We ran r2SCAN+rVV10 on Ti2Nb5C (space group C2/m) and found that its atomic volume is 16.0 A^3/atom.

When Au<sub>2</sub>Sr (space group P6/mmm) is calculated with r2SCAN, the formation enthalpy is -0.79 eV per atom.

Measurements on NaH (Fm-3m) find a formation enthalpy of -56 kJ/mol (298 K, calorimetry). We ran r2SCAN on NaH (space group F-43m) and found that its formation enthalpy is -0.22 eV per atom.

Experiment gives BiCuS2 (Pnma) a band gap of 1.65 eV. We ran HSE06 on BiCuS2 (space group Pnma) and found that its theoretical smallest direct band-gap energy E<sub>g</sub>,dir is 1.47 eV.

When PdCo (phase not stated) is measured, the saturation moment per atom is 1.16 μB. When PdCo (space group P4/mmm) is calculated with r2SCAN, the net magnetic moment μ is 1.19 Bohr magnetons per atom.

We ran r2SCAN on VRb<sub>3</sub>O<sub>4</sub> (space group I-43m) and found that its highest Γ-point phonon frequency without LO–TO splitting is 809 cm⁻¹.

When EuBeH4 (space group Cmcm) is calculated with PBE, the net magnetic moment μ is 1.16 Bohr magnetons per atom.

When BaAs2P (space group C2/m) is calculated with HSE06, the theoretical bandgap is 0.91 eV.

We ran r2SCAN on VS (space group Cmcm) and found that its net magnetic moment μ is 0.00 Bohr magnetons per atom.

We ran r2SCAN+rVV10 on Y<sub>2</sub>LiKSe<sub>4</sub> (space group Cmcm) and found that its formation enthalpy is -1.99 eV per atom.

When Na2Pd2Sn (space group R-3m) is calculated with r2SCAN, the formation enthalpy is -0.35 eV per atom.

Experimentally, LaCuOTe (P4/nmm) has a band gap of 2.31 eV (298 K, bulk sample). We ran HSE06 on LaCuOTe (space group P4/nmm) and found that its theoretical bandgap is 2.17 eV.

We ran r2SCAN on Ca3Ir8B6 (space group Fmmm) and found that its net magnetic moment μ is 0.00 Bohr magnetons per atom.

We ran PBE on MnSb<sub>2</sub>Te<sub>4</sub> (space group R-3m) and found that its atomic volume is 31.7 A^3/atom.

We ran r2SCAN on Ti<sub>2</sub>O (space group R3) and found that its net magnetic moment μ is 0.00 Bohr magnetons per atom.

We ran r2SCAN+rVV10, quasi-harmonic to first order on trigonal ZrLi<sub>2</sub>F<sub>6</sub> and found that its α<sub>V</sub>/3 at room temperature (r2SCAN) is 20.3 ppm/°C and its mode-averaged Grüneisen parameter at room temperature calculated with the r²SCAN functional is 1.25.

As measured, InTlS2 (layered, C2/c) has a smallest direct gap of 2.58 eV (10 K, absorption and reflection spectroscopy). When TlSe-type InTlS<sub>2</sub> is calculated with HSE06, the theoretical smallest direct band-gap energy E<sub>g</sub>,dir is 1.53 eV and the calculated density is 6.00 g/cc.

When KMg(CO<sub>3</sub>)(HCO<sub>3</sub>)·H<sub>2</sub>O (space group P1) is calculated with r2SCAN, the atomic volume is 9.9 A^3/atom.

When WF<sub>3</sub> (space group Im-3) is calculated with r2SCAN+U+rVV10, the atomic volume is 15.0 A^3/atom.

We ran r2SCAN+U on Fe<sub>5</sub>Pb<sub>4</sub>O<sub>11</sub> (space group I-4) and found that its formation enthalpy is -1.39 eV per atom.

We ran r2SCAN on Pt<sub>2</sub>IrV (space group P4/mmm) and found that its bulk modulus B is 283 GPa.

When GaBa<sub>2</sub>Si<sub>3</sub> (space group P6/mmm) is calculated with r2SCAN, the net magnetic moment μ is 0.00 Bohr magnetons per atom.

We ran r2SCAN on Co<sub>2</sub>FeB<sub>3</sub> (space group Pnma) and found that its formation enthalpy is -0.24 eV per atom.

When CaFeO(BO3) (space group Cm) is calculated with r2SCAN, the theoretical smallest direct band-gap energy E<sub>g</sub>,dir is 1.47 eV.

When CdRh<sub>2</sub>Fe (space group Fm-3m) is calculated with r2SCAN, the calculated density is 10.51 g/cc, the energy above the convex hull of competing phases is 91 meV per atom, the cohesive energy E<sub>c</sub> is 4.30 eV per atom and the N(E<sub>F</sub>) is 0.34 per eV per atom.

We ran r2SCAN on Sm4Bi3 (space group I-43d) and found that its formation enthalpy is -1.00 eV per atom.

We ran r2SCAN on RhNaAs (space group I4/mmm) and found that its atomic volume is 18.7 A^3/atom.

We ran PBE on ZrK<sub>2</sub>Se<sub>3</sub> (space group C2/c) and found that its net magnetic moment μ is 0.00 Bohr magnetons per atom.

When LiTbMgHg4 (space group Amm2) is calculated with r2SCAN, the formation enthalpy is -0.40 eV per atom.

When GaNiEr (space group Pnma) is calculated with PBE (remark: 4f moments left out), the net magnetic moment μ is 0.00 Bohr magnetons per atom.

When two-layer pseudowollastonite (CaSiO3) (space group C2/c) is calculated with G₀W₀@r2SCAN, the theoretical direct–fundamental quasiparticle gap difference (G₀W₀, electron–hole interaction neglected) is 0.05 eV.

When V5IrSi2 (space group Pmmm) is calculated with r2SCAN, the atomic volume is 12.8 A^3/atom.